formula	symmetry	system	functional	remark	average volume per atom [Å3/atom]	measured
TiPt5P	P4/mmm	-	mBEEF	-	14.7	-
ordered Ba0.25Sr0.75AgIn	Pm	-	PET-OMat-S (machine-learned potential)	-	29.2	-
ordered In0.2Ga0.4Al0.4N	Cm	-	PET-MAD-S 1.6 (machine-learned potential)	-	11.7	-
Cd2 S3 Zn1	Cmc2_1	-	Stillinger-Weber (force field)	-	23.0	-
hexagonal perovskite BaNiO3	-	-1% axial strain in the [0001] direction	SevenNet-0 (machine-learned potential)	-	13.6	unstrained BaNiO3 (P63/mmc): volume = 13.20 Å³/atom (diffraction)
Ni1 Si3 Sr1	Fmm2	-	r2SCAN	-	17.0	-
RuAl5	P-3m1	-	HSE06	-	15.5	-
Au1 Ba1 Zn3	I4mm	-	HISS	doubtful: it relaxed to a cell whose proportions differ from the given one's by over 8%	22.9	-
ScGaAl2N4	P3m1	-0.5% uniaxial strain along [0001]	PBEsol	-	11.6	-
Ti2O	Pnnm	-	HSE12s	-	11.8	-
ordered MgS0.2Se0.8	Immm	-	MACE-MPA-0 (machine-learned potential)	-	20.2	-
Ga1 O4 Ta1	Cmmm	+1% axial strain in the [010] direction	PBEsol	-	10.9	-